DFT results

Compound & Symmetry & Functional & Remark & Result & lab value \\
\hline
Mn3Co2RuAs3 & Amm2 & r²SCAN & - & maximum on-site magnetic moment 3.75 μ_B; μ_0M_s 1.19 T; Fermi-level spin polarization magnitude 13 %; FM stabilisation energy against the most favourable competing order 8 meV per magnetic atom & - \\
WO(PO$_{4}$) & C2/c, no. 15 & r²SCAN+U & - & maximum on-site magnetic moment 0.44 μ_B; μ_0M_s 0.00 T; FM stabilisation energy against the most favourable competing order -8 meV per magnetic atom & - \\
RhPt$_{3}$ & I4/mmm, no. 139 & r²SCAN & - & maximum on-site magnetic moment 0.98 μ_B; μ_0M_s 0.40 T; Fermi-level spin polarization magnitude 7 %; FM stabilisation energy against the most favourable competing order 48 meV per magnetic atom & - \\
ferrous pyrophosphate (Fe$_{2}$P$_{2}$O$_{7}$) & P$\bar{1}$, no. 2 & r²SCAN+U & - & maximum on-site magnetic moment 3.42 μ_B; μ_0M_s 0.00 T; FM stabilisation energy against the most favourable competing order -3 meV per magnetic atom & - \\
CuCr2O4 & I41/amd & r²SCAN+U & - & maximum on-site magnetic moment 2.42 μ_B; μ_0M_s 0.82 T; FM stabilisation energy against the most favourable competing order -90 meV per magnetic atom & ordered moment 2.61 μB (for Cr, the total of its ferrimagnetic and antiferromagnetic components, at 2 K, by neutron diffraction, on a powder), saturation moment per atom 0.071 μB (tetragonal spinel (c/a < 1), approximate) \\
FeIr$_{4}$ & I4/m, no. 87 & r²SCAN & - & maximum on-site magnetic moment 3.19 μ_B; μ_0M_s 0.00 T; Fermi-level spin polarization magnitude 0.00 %; FM stabilisation energy against the most favourable competing order -24 meV per magnetic atom & - \\
CrNi$_{3}$Sb$_{4}$ & P$\bar{3}$m1, no. 164 & r²SCAN & the magnetic order is undecided & maximum on-site magnetic moment 3.36 μ_B; μ_0M_s 0.30 T; Fermi-level spin polarization magnitude 12 %; FM stabilisation energy against the most favourable competing order 2 meV per magnetic atom & - \\
Fe3GaSi2 & P6/mmm & r²SCAN+rVV10 & - & maximum on-site magnetic moment 2.00 μ_B; μ_0M_s 0.00 T; Fermi-level spin polarization magnitude 0.00 %; FM stabilisation energy against the most favourable competing order -43 meV per magnetic atom & - \\
Cu$_{3}$NiCr$_{8}$S$_{16}$ & R3m, no. 160 & r²SCAN & - & maximum on-site magnetic moment 2.70 μ_B; μ_0M_s 0.48 T; Fermi-level spin polarization magnitude 69 % & - \\
Mg2VO4 & I41/amd & r²SCANh & the magnetic order is undecided & maximum on-site magnetic moment 0.76 μ_B; μ_0M_s 0.16 T; FM stabilisation energy against the most favourable competing order 0.0 meV per magnetic atom & - \\
Pu$_{3}$Cu$_{2}$Si$_{3}$ & Cmcm, no. 63 & r²SCAN & - & maximum on-site magnetic moment 4.95 μ_B; μ_0M_s 1.25 T; Fermi-level spin polarization magnitude 79 %; FM stabilisation energy against the most favourable competing order 29 meV per magnetic atom & - \\
Sr2MnSi2O7 & P-421m & r²SCAN & - & maximum on-site magnetic moment 3.99 μ_B; μ_0M_s 0.00 T; FM stabilisation energy against the most favourable competing order -3 meV per magnetic atom & - \\
manganese aluminate spinel & Fd$\bar{3}$m, no. 227 & r²SCAN+U & - & maximum on-site magnetic moment 4.01 μ_B; μ_0M_s 0.00 T; FM stabilisation energy against the most favourable competing order -28 meV per magnetic atom & ordered moment 3.3 μB (spinel, for Mn, neutron diffraction) \\
TiFePt$_{2}$ & P4/mmm, no. 123 & r²SCAN & - & maximum on-site magnetic moment 2.86 μ_B; μ_0M_s 0.40 T; Fermi-level spin polarization magnitude 53 %; FM stabilisation energy against the most favourable competing order 85 meV per magnetic atom & - \\
tephroite (manganese orthosilicate) & - & r²SCAN+U & - & maximum on-site magnetic moment 4.26 μ_B; μ_0M_s 0.00 T; FM stabilisation energy against the most favourable competing order -23 meV per magnetic atom & ordered moment 5 μB (orthorhombic, for Mn, 4.2 K) \\
cubic Laves phase CaNi$_{2}$ & - & r²SCAN & the magnetic order is undecided & maximum on-site magnetic moment 0.25 μ_B; μ_0M_s 0.10 T; Fermi-level spin polarization magnitude 15 %; FM stabilisation energy against the most favourable competing order 3 meV per magnetic atom & - \\
CoSn & P213 & r²SCAN & - & maximum on-site magnetic moment 1.16 μ_B; μ_0M_s 0.37 T; Fermi-level spin polarization magnitude 100 %; FM stabilisation energy against the most favourable competing order 18 meV per magnetic atom & - \\
paraelectric hexagonal yttrium manganite & - & r²SCAN & the magnetic order is undecided & maximum on-site magnetic moment 3.14 μ_B; μ_0M_s 0.00 T & YMnO3 (hexagonal, P63cm): ordered moment 3.24 μB (for Mn, 6 K, neutron powder diffraction), saturation moment per atom 0.04 μB (in a saturating field, average per Mn over oxygen-deficient strained film on Al2O3 with coexisting ferromagnetic and antiferromagnetic regions, SQUID magnetometry) \\
nickel tellurite (NiTeO$_{3}$) & Pnma, no. 62 & r²SCAN+U & - & maximum on-site magnetic moment 1.70 μ_B; μ_0M_s 0.00 T; FM stabilisation energy against the most favourable competing order -24 meV per magnetic atom & ordered moment 1.88 μB (for Ni, along b, 2.5 K, neutron powder diffraction) \\
Ba$_{2}$NpMoO$_{6}$ & I4/m, no. 87 & r²SCAN+U & - & maximum on-site magnetic moment 1.77 μ_B; μ_0M_s 0.00 T; FM stabilisation energy against the most favourable competing order -9 meV per magnetic atom & - \\
Mn3Cu & Cmcm & r²SCAN & - & maximum on-site magnetic moment 3.84 μ_B; μ_0M_s 0.76 T; Fermi-level spin polarization magnitude 19 %; FM stabilisation energy against the most favourable competing order -132 meV per magnetic atom & - \\
Fe2AlB2 & Cmmm & r²SCAN & - & maximum on-site magnetic moment 1.56 μ_B; μ_0M_s 0.77 T; Fermi-level spin polarization magnitude 77 %; FM stabilisation energy against the most favourable competing order 15 meV per magnetic atom & ordered moment 1.4 μB (orthorhombic AlFe2B2 type, for Fe, neutron powder diffraction), saturation moment per atom 0.5 μB (orthorhombic AlFe2B2 type, powder, SQUID magnetometry) \\
ScCrO3 & Pnma & r²SCAN+U+rVV10 & - & maximum on-site magnetic moment 2.35 μ_B; μ_0M_s 0.00 T; FM stabilisation energy against the most favourable competing order -15.7 meV per magnetic atom & ordered moment 2.7 μB (for Cr, at 1.5 K, by neutron diffraction, on a powder) \\
Ni$_{3}$Rh$_{4}$ & I4/mmm, no. 139 & r²SCAN & the magnetic order is undecided & maximum on-site magnetic moment 1.03 μ_B; μ_0M_s 0.78 T; Fermi-level spin polarization magnitude 20.7 %; FM stabilisation energy against the most favourable competing order 3 meV per magnetic atom & - \\